Task: estimate the rSCAN result for GaAlPBi [Pmm2].
Answer: formation energy -0.19 eV/atom

Q: What does PET-OMat-S (machine-learned potential) give for Cd2Hg6S5Se3 [P3m1]?
A: The formation energy is -0.26 eV/atom.

Q: What does revPBE+D3(BJ) give for orthorhombic ordered In0.625Ga0.375 [Pmmm, orthorhombic] (remark: doubtful: it includes the strain energy of another functional's geometry)?
A: The formation energy is 0.03 eV/atom.

Q: What does GGA-PBEsol give for tetragonal CaRuO3 [I4/mcm, tetragonal]?
A: The formation energy is -1.87 eV/atom.

Task: estimate the revPBE+D3(BJ) result for rhombohedral PbSnPSb [R3m, rhombohedral].
Answer: formation energy 0.20 eV/atom

Task: estimate the MACE-MPA-0 (machine-learned potential) result for orthorhombic NaH2AlCO5 [Imma, orthorhombic].
Answer: formation energy -2.01 eV/atom
Experiment gives it a formation enthalpy of -1963 kJ/mol (powder, 298 K, HCl solution calorimetry).

Task: estimate the GGA-PBE result for tetragonal Li2ZnNb2O7 [I4/mmm, tetragonal].
Answer: formation energy -2.14 eV/atom

Task: estimate the r²SCAN result for Ba3TaTi2O9 [P4/mmm].
Answer: formation energy -3.36 eV/atom

Q: What does r²SCAN give for tetragonal Sr2HfSnO6 [I4/m, tetragonal] (remark: doubtful: it includes the strain energy of another functional's geometry)?
A: The formation energy is -3.14 eV/atom.

Q: What does MACE-MPA-0 (machine-learned potential) give for orthorhombic CsCuI3 [C222_1, orthorhombic]?
A: The formation energy is -0.83 eV/atom.

Q: What does GGA-PBEsol give for tetragonal MnFePd3Ni3 [P-4m2, tetragonal]?
A: The formation energy is -0.09 eV/atom.

Q: What does r²SCAN give for Zr2CSe MAX phase?
A: The formation energy is -1.43 eV/atom.

Task: estimate the DFT-LDA result for monoclinic MnGaSe2Cl [P2/m, monoclinic] (remark: not the ground state).
Answer: formation energy -0.35 eV/atom

Q: What does GGA-PBE give for rhombohedral Pb3HgSe4 [R-3m, rhombohedral]?
A: The formation energy is -0.43 eV/atom.

Task: estimate the GGA-PBE result for tetragonal Sr3ZrRuO7 [I4mm, tetragonal].
Answer: formation energy -2.57 eV/atom

Task: estimate the GGA-PBEsol result for PtSi [P63/mmc].
Answer: formation energy -0.63 eV/atom
Experiment gives PtSi (Pnma) a formation enthalpy of -120 kJ/mol (298.15 K).

Q: What does MACE-MPA-0 (machine-learned potential) give for trigonal In2GaP2As [P3m1, trigonal]?
A: The formation energy is -0.25 eV/atom.

Task: estimate the GGA-PBE result for TiSiC2 [R3m].
Answer: formation energy -0.10 eV/atom

Q: What does SevenNet-l3i5 (machine-learned potential) give for cubic double perovskite MgSr2TeO6 [Fm-3m]?
A: The formation energy is -2.30 eV/atom.

Q: What does SevenNet-l3i5 (machine-learned potential) give for trigonal CdHg3Zn2Te6 [P3m1, trigonal]?
A: The formation energy is -0.30 eV/atom.

Task: estimate the GGA-PBEsol result for cubic Lu3ZrN4 [Pm-3m, cubic].
Answer: formation energy -1.96 eV/atom

Q: What does GGA-PBEsol give for pyrite PtP2?
A: The formation energy is -0.78 eV/atom.

Task: estimate the GGA-PBEsol result for CaTaB4C4 [P4/m].
Answer: formation energy -0.12 eV/atom

Task: estimate the r²SCAN result for Mo2Se3Te [P3m1] (remark: doubtful: it includes the strain energy of another functional's geometry).
Answer: formation energy -0.59 eV/atom